[r²SCAN+U] MnMgNa2F6 in P21/c: calculated band-gap energy = 4.15 eV
[r²SCAN] Cu2ZnO2 in I4/mmm: net spin moment = 0.00 Bohr magnetons per atom
[r²SCAN+rVV10] NaSbTe2 in Fd-3m: formation energy from the elements = -0.53 eV per atom
[r²SCAN+rVV10] Ba16GeO17 in P1: calculated band-gap energy = 1.74 eV
[vdW-DF3-opt2] Ga2Si2As2TeSe in P3m1: formation energy from the elements = -0.21 eV per atom
[r²SCAN] CmScRh2 in P4/mmm: bulk modulus B = 129 GPa
[Boltzmann equation in r²SCAN+U] WMo2O6 in P42/mnm (remark: without scattering by spins): lattice thermal conductivity anisotropy κ_max/κ_min at 300 K (r2SCAN+U, BTE) = 1.12, κ_lat along the lowest-conductivity axis (T = 300 K, BTE, r²SCAN+U) = 24.01 W m⁻¹ K⁻¹, r2SCAN+U direction-averaged lattice thermal conductivity κL at 300 K = 25.9 W m⁻¹ K⁻¹
[HSE06+D3] Cu2Sr3O6 in Cmmm: calculated band-gap energy = 1.79 eV
[r²SCAN] Ti2Sr2O5 in P42/mmc: density ρ = 4.87 g cm⁻³, decomposition energy (negative if stable) = 36 meV atom⁻¹, cohesive energy = 6.22 eV per atom, electronic density of states at the Fermi level N(EF) = 0.27 per eV per atom
[r²SCAN] orthorhombic LaGaO3 in Pnma, (100) surface: surface formation energy = 1.31 J/m²
[r²SCAN] BiNaS2 in C2/c: static dielectric constant ε0 = 38.7
[Boltzmann equation in PET-MAD, on a structure that the potential relaxed and DFT didn't] NbSbO5 in C2, temperature: 300: orientationally averaged κph at T = 300 K from the BTE with MLIP force constants = 10.67 W m⁻¹ K⁻¹, phonon thermal conductivity in the direction of highest conductivity at 300 K from Boltzmann transport calculations with an ML potential = 12.62 W m⁻¹ K⁻¹, LTC in the most thermally resistive direction at 300 K from the phonon Boltzmann equation with MLIP force constants = 8.33 W m⁻¹ K⁻¹, max/min LTC anisotropy at 300 K (MLIP-BTE) = 1.52, direction-averaged LTC in the isotopically pure limit at 300 K (MLP-based phonon BTE) = 10.69 W m⁻¹ K⁻¹, phonon ⟨Γ/ω⟩ at 300 K (MLIP, BTE) = 1.30 %
[Eliashberg theory (on r²SCAN's linear response, with PBEsol's spin-orbit correction)] Sc2SbTe in P63/mmc, spin-orbit: if heavy: Tc from the isotropic Eliashberg equations using r2SCAN with any SOC correction applied = 0.0 K, anisotropic Eliashberg Tc with the r2SCAN functional (incl. SOC correction, if any) = 0.0 K, electron-phonon mass enhancement parameter λ at the r2SCAN level, after any spin-orbit coupling correction = 0.27, Allen-Dynes logarithmic average frequency ωln (r2SCAN, any SOC correction included) = 17.5 meV, r2SCAN electronic specific heat coefficient γ, including any spin-orbit correction = 7.99 mJ/(mol K²), product λ⟨ω²⟩ of EPC constant and mean square phonon frequency = 115 meV²
[r²SCAN] Mo5B6 in Cmmm: TD-DFT optical penetration depth δp at λ = 30.4 nm = 8.4 nm, TD-DFT optical penetration depth δp at λ = 58.4 nm = 5.9 nm, R(30.4 nm) from TDDFT = 2.29 %, R(58.4 nm) from TDDFT = 41.3 %
[HSE] ZnTeSe2 in I-43m: calculated smallest direct gap = 1.41 eV
[HSE] Pd3CuO4 in Pmna: calculated band-gap energy = 1.78 eV
[r²SCAN, of the electrons alone, at long wavelengths] InSi2P in Pca21: double refraction = 0.123, refraction index = 3.353
[Boltzmann equation in r²SCAN] xenotime YPO4 in I41/amd, temperature: 300, grain: 20: r2SCAN BTE lattice thermal conductivity at 300 K, averaged over x, y and z = 17.28 W m⁻¹ K⁻¹, 300 K lattice thermal conductivity (LTC) in the lowest-κ direction from r2SCAN Boltzmann transport calculations = 14.67 W m⁻¹ K⁻¹, anisotropy factor κ_lat(max)/κ_lat(min) at T = 300 K from the BTE with the r2SCAN meta-GGA = 1.53, average phonon linewidth-to-frequency ratio at 300 K from the Boltzmann transport equation with r2SCAN = 0.90 %, off-diagonal share of the lattice thermal conductivity at 300 K from r2SCAN Boltzmann transport = 2.04 %, r²SCAN κl,avg at T = 300 K and grain size d = 20 nm = 6.1 W m⁻¹ K⁻¹; vs observed: thermal conductivity 12.02 W/(m K) (polycrystal, 98% dense, 293 K, from thermal diffusivity and specific heat)
[r²SCANh] TiPbO3 in R3m (remark: without LO-TO splitting): maximum zone-center phonon frequency (no LO-TO splitting) = 596 1/cm; vs observed: TiPbO3 (tetragonal perovskite, P4mm): highest zone-centre phonon 626.8 cm⁻¹ (ceramic, 300 K, unpolarised Raman)
[r²SCAN] TiHfN2 in P63/mmc: bulk modulus B = 284 GPa
[r²SCAN] AlReSi(001) surface in P4/nmm: vacuum work function = 3.16 eV
[r²SCAN+U] CrO(OH) in Pmn21, (110) surface: surface formation energy = 1.33 J/m²
[r²SCAN] orthorhombic Ti4Bi4CaO15(010) surface (remark: perhaps lowered by a distortion): surface formation energy = 0.99 J/m²
[PBE0] TiHfO4 in I41/amd: net spin moment = 0.00 Bohr magnetons per atom